{"formula": "ordered W₀.₇₅Mo₀.₂₅S₂", "sg": "P6̄m2", "case": "neutral V_S (site 1 of 4), periodic cell with 48 atoms", "xc": "r2SCAN+D3(BJ)-ATM", "computed max. energy gap near EF [eV]": 0.526, "computed highest occupied to lowest unoccupied eigenvalue gap [eV]": 0.526, "experiment": "W0.75Mo0.25S2 (alloy, P63/mmc): band gap 2.27 eV (1 layer, 300 K, scanning tunnelling spectroscopy)"}
{"formula": "ordered Cs₀.₅Rb₀.₅GaS₂", "sg": "C2", "case": "neutral Rb_Cs, 32-atom host supercell, chemical potentials taken from the elemental phases", "xc": "PBE+D3(BJ)", "remark": "doubtful: it includes the strain energy of another functional's geometry", "defect formation enthalpy ΔHf [eV]": 0.2}
{"formula": "YScInN₃", "sg": "P2/m", "xc": "PBEsol", "formation energy [eV/atom]": -1.2}
{"formula": "orthorhombic dimolybdenum carbide(010)", "case": "12.1 Å thick layer", "xc": "PBE", "DOS near EF (about ±0.2 eV) [states/eV per atom]": 0.639}
{"formula": "scandium monotelluride", "sg": "P6₃/mmc", "case": "Cl_Te (site 1 of 2), 25% Cl substitution", "xc": "r2SCAN", "lattice parameter a [Å]": 4.119, "lattice parameter c [Å]": 13.24, "mean dopant–neighbour distance over the 6 closest atoms [Å]": 2.841, "change in average atomic volume [%]": -4.675}
{"formula": "Mo4SSe7", "sg": "P3m1", "case": "Sb substituting for Se (site 4 of 7), 1 in 21", "xc": "PBE+D3(BJ)", "lattice parameter a [Å]": 3.264, "lattice parameter c [Å]": 25.37, "mean dopant–neighbour distance over the 3 closest atoms [Å]": 2.754, "change in average atomic volume [%]": 0.466}
{"formula": "MgCd2ZnSe4", "sg": "I-4", "xc": "MACE-MPA-0 (machine-learned potential)", "cell volume per atom [Å^3/atom]": 28}
{"formula": "Li₆Cl₄IBr", "sg": "Cmmm", "xc": "PET-OMat-S (machine-learned potential)", "formation energy [eV/atom]": -1.8}